First-principles data

Li3LaPBi (space group P3m1, No. 156); AM05; lowest optical phonon at the zone centre (negative if imaginary): 79.29 cm⁻¹
Si4CGe3 (space group Amm2), -1.6% uniaxial strain along [010]; PBEsol; volume: 18.1 Å³ per atom
monoclinic LaAg$_2$PS$_4$ (space group C2/m, #12); PBEsol; mean distance from the La site to its 6 nearest neighbours: 2.832 Å
hexagonal TlZn$_3$PAs$_2$ (space group P$\bar{6}$m2, #187); PBEsol; density of states within about 0.2 eV of the Fermi level: 0.438 states/eV per atom
zinc blende copper(I) chloride, +0.75% biaxial strain in the (110) plane; PBE; volume: 20.1 Å³ per atom [measured: unstrained CuCl (F-43m): volume = 19.90 Å³/atom (diffraction)]
niobium diselenide (NbSe$_2$), ultrathin sheet, +1% uniaxial strain along a shortest lattice vector; PBE; work function: 5.55 eV
rhombohedral Al$_2$GaInO$_6$ (space group R3, #146); rSCAN (remark: doubtful); hole mass (harmonic mean over directions): 1.826 m_e
cubic platinum monogermanide (PtGe) (space group F$\bar{4}$3m, #216), on the lattice of SnGe; PBE; elastic constant C44: 7.63 GPa
monoclinic Al$_2$GaInSb$_4$ (space group Pm, #6); PET-OMAD-S (machine-learned potential); elastic Debye temperature: 245.5 K
Zr2Br5Cl3 (space group P1), -2.4% biaxial strain in the (010) plane; PBE+D3(BJ); longest distance from Cl to its first shell of neighbours: 2.673 Å; strain normal to the (010) plane: 1.069 %
tetragonal Zr$_3$HfSe$_8$ (space group P4/mmm, #123); MACE-MPA-0 (machine-learned potential); formation energy: -1.03 eV per atom
cubic tellurium (Te) (space group Pm$\bar{3}$m, #221), +1.12% shear strain between [100] and [001]; LDA; mean distance to the nearest neighbour: 3.131 Å; shortest distance from Te to its first shell of neighbours: 3.131 Å; longest distance from Te to its first shell of neighbours: 3.131 Å